DFT results

YbVO4 (I41/amd); hybrid DFT (HSE06); theoretical bandgap 4.48 eV [expt.: band gap 3.79 eV (optical absorption)]
MgMn2Ni4Al (P4/mmm), double counting: fixed, kelvin: 600; PBEsol+DMFT at 600 K with a fixed double counting, paramagnetic; paramagnetic DMFT band gap 0.0 eV; largest screened local moment along one axis from paramagnetic DMFT 3.5 μ_B; largest equal-time local moment ⟨m_z²⟩^(1/2) from dynamical mean-field theory (DMFT) 3.67 μ_B
CuSc$_2$S$_3$Cl (R-3m); hybrid DFT (HSE06); theoretical bandgap 1.56 eV
K$_5$Na$_3$S$_4$ (Pm); HSEsol; net magnetization 0.00 μ_B/atom
V$_2$CN (R3m); DFT (r2SCAN); maximum on-site magnetic moment 0.41 μ_B; spontaneous magnetization 0.00 T; absolute value of the spin polarization at E$_F$ 0.0 %; lowest energy among non-FM spin configurations, referenced to FM -7 meV per magnetic atom
BeClF (I-4); r²SCAN0; theoretical bandgap 8.90 eV
Mg$_2$Be$_3$F$_{10}$ (Pmm2); DFT (PBE); net magnetization 0.00 μ_B/atom
SrFe2O5 (Pbam); DFT (r2SCAN); net magnetization 0.00 μ_B/atom
LiNi2O2F (P4/nmm); r²SCAN+U; maximum on-site magnetic moment 1.67 μ_B; spontaneous magnetization 0.00 T; lowest energy among non-FM spin configurations, referenced to FM -96 meV per magnetic atom
Ba$_2$ScO$_3$F (P4/nmm); DFT (PBE); D$_{calc}$ 5.36 g cm⁻³; formation energy ΔE$_{cp}$ relative to the most competing phases -44 meV/atom; E$_{coh}$ 5.89 eV/atom
K3As7 (P-1); DD-RSH-CAM with spin-orbit coupling; theoretical difference between the lowest direct and fundamental band gaps (E$_{dir}$ − E$_g$) in DD-RSH-CAM 0.06 eV
defect chalcopyrite zinc aluminum selenide; DFT (PBE); theoretical E$_g$ (direct) 2.15 eV [expt.: band gap 3.52 eV (13 K, optical energy gap)]
Be3O(CN2)2 (I-4m2); DFT (r2SCAN); volume 8.8 Å³ per atom
Ag$_5$SbTe$_4$ (Cmc2$_1$); r²SCAN+rVV10; theoretical bandgap 0.28 eV
La$_3$O$_3$TeI (P4/nmm); r²SCAN+rVV10; compression modulus 47 GPa
SrSiF6 (R-3m); DFT (PBE); theoretical bandgap 7.27 eV